Ga3AlBSb5 (space group Imm2); PET-MAD-S 1.6 (machine-learned potential); θ_D from the mean sound velocity 288.2 K
ScRhNiCu (space group F4̄3m); DFT (PBEsol); intraband plasma frequency ω_p (isotropic average) 4.086 eV; bulk resistivity × MFP, directional mean 12.79 10⁻¹⁶ Ω m²; ν_VRH 0.383
YScIn2N4 (space group C2/m); PET-OMat-S+D3(BJ) (machine-learned potential); lowest optical phonon frequency at Γ (imaginary shown as negative) 119.6 cm^-1; directionally averaged lattice thermal conductivity κ_L at room temperature 8.388 W/mK; average κ_L at room temperature (isotopically pure) 8.392 W/mK
GaAl₂N₃ (space group I4̄m2), -1.5% strain applied along the [001] axis; HSE06+BSE; refractive index at 589 nm including excitonic effects 2.304; vs lab value: GaAl2N3 (alloy, P63mc): refractive index = 2.176 (film, in the basal plane, prism coupling at 632.8 nm)
ZnIn₂O₄ (space group Imma), lattice fixed to that of ZnGa₂O₄; HSEsol; computed band gap 2.71 eV
Mo₄VRu (space group P4/mmm); SevenNet-0 (machine-learned potential) (remark: without LO-TO splitting); top zone-centre optical mode 208 cm^-1
CrFe₂ScN (space group P4/mmm); hybrid DFT (HSE06); mean density of states in a window of roughly ±0.4 eV centred on E_F 0.351 states/eV per atom; spin polarisation near the Fermi level -20.46 %; largest local magnetic moment (spin contribution) 3.010 Bohr magnetons
MgP2O6 (space group P-31m); DFT (r2SCAN); mean atomic volume 8.6 Å^3/atom
YRhH6 (space group R-3m); SevenNet-0 (machine-learned potential); isotropic shear modulus μ (Hill approximation) 18.56 GPa; Young's modulus (Voigt–Reuss–Hill average) 51.29 GPa; elastic stiffness coefficient c11 95.47 GPa; elastic stiffness coefficient c12 58.96 GPa; elastic stiffness coefficient c13 52.97 GPa; elastic stiffness coefficient c33 135.8 GPa
WTa₂Pt (space group P4/mmm); PET-OMAD-S (machine-learned potential); formation enthalpy -0.28 eV atom⁻¹
B₅P₃AsSb (space group R3m), +3.6% shear, axes [11̄00] and [0001]; DFT (PBEsol); strain energy per atom 5.997 meV/atom; stress in shear 3.936 GPa
Hf₃C₂N (space group I4/mmm); MS-PBEl; formation enthalpy -1.28 eV atom⁻¹